First-principles data

GGA-PBEsol gives Cu2MnPtS4 (space group Fmm2) a mean density of states in a window of roughly ±0.4 eV centred on EF of 0.571 states/eV per atom, a spin polarisation near the Fermi level of 17.53 % and a largest local magnetic moment (spin contribution) of 1.961 μB.

GGA-PBEsol predicts that zinc incorporated on the tin sublattice in SnCu3 (space group P6_3/mmc, #194) (1 out of 6) has a mean density of states in a window of roughly ±0.4 eV centred on EF of 0.284 states/eV per atom.

LDA gives a two-dimensional (2D) nanosheet of VScTe10 (space group Amm2, #38) (thickness of 2 layers) (remark: doubtful) a magnetic moment of 0.05 μ_B/atom.

GGA-PBEsol gives the MnP-type iridium monosilicide(100) surface (space group Pnma, #62) (5.6-Å-thick slab) a work function of 5.24 eV. Measurements on IrSi (Pnma) find a work function of 5.08 eV (photoemission in UHV).

PBE0@PBE gives the AlGaN2(11-20) surface (space group P3m1, #156) (7.9-Å-thick slab) a calculated minimum direct band gap of 4.010 eV.

LDA predicts that the (110) surface of Sc2InGaN4 (space group P4/mmm) (11.2 Å film) (remark: doubtful: it includes the strain energy of another functional's geometry) has a surface energy per unit area of 1.16 J/m².

GGA-PBEsol predicts that scandium orthotantalate (ScTaO4) (space group Pc, #7) has a calculated electronic band gap of 2.94 eV.

GGA-PBEsol predicts that a film with its surfaces parallel to the (110) planes of GaLi2PTe (around 10 Å in thickness, indices relative to the ordered structure's axes, outermost Li exchanged for Cu) (remark: doubtful) has a mean density of states in a window of roughly ±0.2 eV centred on EF of 0.326 states/eV per atom.